DFT results

When cubic AlB$_3$N$_4$ (space group P$\bar{4}$3m) is calculated with PET-OMAD-S (machine-learned potential), the bulk modulus is 304 GPa.
When rock-salt ZnO (space group Fm$\bar{3}$m) is calculated with PET-OMAD-S (machine-learned potential), the bulk modulus is 172 GPa. In the lab, ZnO (Fm-3m) shows a bulk modulus of 202.5 GPa (powder, 300 K, high-pressure X-ray diffraction).
When cubic La$_3$YN (space group Pm$\bar{3}$m) is calculated with r²SCAN, the bulk modulus is 53 GPa.
When Al2PAs (space group P-4m2) is calculated with GGA-PBEsol, the bulk modulus is 79 GPa.
When B1 InP is calculated with GGA-PBE, the bulk modulus is 75 GPa. When it is measured, the bulk modulus is 130 GPa (6-coordinate, high-pressure phase).
When hexagonal Ni$_3$AgIn$_2$ (space group P$\bar{6}$m2) is calculated with GGA-PBEsol, the bulk modulus is 122 GPa.
We ran DFT-LDA on rhombohedral Ba$_2$NCl (space group R$\bar{3}$m) and found that its bulk modulus is 52 GPa.
When cubic AlP (-3% biaxial strain in the (001) plane) is calculated with GGA-PBEsol, the bulk modulus is 98 GPa. In the lab, unstrained AlP (F-43m) shows a bulk modulus of 95 GPa.
When trigonal BeMgZnTe$_3$ (space group P3m1) is calculated with PET-OMAD-S (machine-learned potential), the bulk modulus is 45 GPa.
When alpha-Sn (+0.75% biaxial strain in the (110) plane) is calculated with GGA-PBEsol, the bulk modulus is 40 GPa. Measurements on unstrained Sn (α (diamond cubic), Fd-3m) find a bulk modulus of 42.6 GPa.
We ran PET-MAD-S 1.6+D3(BJ) (machine-learned potential) on MgZnSe2 (space group P3m1) and found that its bulk modulus is 55 GPa.
When CaO (at 12 GPa) is calculated with PET-OMAD-S (machine-learned potential), the bulk modulus is 158 GPa. When CaO (halite, Fm-3m) at ambient pressure is measured, the bulk modulus is 111 GPa (static compression).
When hcp Cd (space group P63/mmc) is calculated with r²SCAN (remark: doubtful: it relaxed to a cell whose proportions differ from the given one's by over 8%), the bulk modulus is 48 GPa. Experiment gives Cd (P63/mmc) a bulk modulus of 46.7 GPa (hcp).
We ran GGA-PBEsol on rhombohedral NaYS$_2$ (space group R$\bar{3}$m) (at 1 GPa) and found that its bulk modulus is 53 GPa.
We ran GGA-PBEsol on rock-salt KI and found that its bulk modulus is 12 GPa. When it is measured, the bulk modulus is 12.4 GPa (rock-salt).
When tetragonal Ta$_2$CuAl$_5$ (space group P4/mmm) is calculated with PET-OMAD-S (machine-learned potential), the bulk modulus is 126 GPa.
We ran GGA-PBEsol on AgPt (space group P-3m1) and found that its bulk modulus is 193 GPa.
When orthorhombic MoWC (space group Pmn2$_1$) is calculated with GGA-PBEsol, the bulk modulus is 335 GPa.
When rock-salt MgSe (space group Fm-3m) (at 1.5 GPa) is calculated with GGA-PBEsol, the bulk modulus is 71 GPa. Measurements on MgSe (Fm-3m) find a bulk modulus of 62.8 GPa (powder, energy-dispersive X-ray diffraction under pressure).
When monoclinic Mg$_3$As$_2$ (space group C2/m) is calculated with PET-OMAD-S (machine-learned potential), the bulk modulus is 54 GPa.
When Zr2RuN (space group P63/mmc) is calculated with GGA-PBEsol, the bulk modulus is 205 GPa.
When trigonal TaNbC (space group P3m1) (1 + 1 superlattice) is calculated with r²SCAN, the bulk modulus is 253 GPa.
We ran GGA-PBEsol on cubic Mg$_2$Si (space group Fm$\bar{3}$m) and found that its bulk modulus is 56 GPa. Measurements on Mg2Si (Fm-3m) find a bulk modulus of 57 GPa.
When NiAs-type ScTe is calculated with r²SCAN, the bulk modulus is 67 GPa.
We ran GGA-PBEsol on TaRuN (space group P4/nmm) and found that its bulk modulus is 321 GPa.
We ran GGA-PBEsol on tetragonal GaB$_2$N$_2$P (space group I$\bar{4}$m2) (+1.2% biaxial strain in the (001) plane) and found that its bulk modulus is 201 GPa.
When SnSiGe2 (space group P-4m2) is calculated with GGA-PBEsol, the bulk modulus is 64 GPa.
We ran GFN1-xTB (tight binding) on trigonal B$_2$NP (space group P3m1) and found that its bulk modulus is 218 GPa.
When hexagonal ZnCu (space group P6$_3$/mmc) is calculated with PET-MAD-S 1.6 (machine-learned potential), the bulk modulus is 115 GPa. Experiment gives ZnCu (Pm-3m) a bulk modulus of 116.1 GPa (298 K, adiabatic, from single-crystal elastic constants, ultrasonic).
When hexagonal Mo$_2$AsP (space group P$\bar{6}$m2) is calculated with PET-OMAD-S (machine-learned potential), the bulk modulus is 201 GPa.
We ran GGA-PBE on cubic TaTi$_3$C$_4$ (space group Pm$\bar{3}$m) and found that its bulk modulus is 274 GPa.
We ran GGA-PBEsol on rhombohedral RbYS$_2$ (space group R$\bar{3}$m) (-2% biaxial strain in the (0001) plane) and found that its bulk modulus is 52 GPa.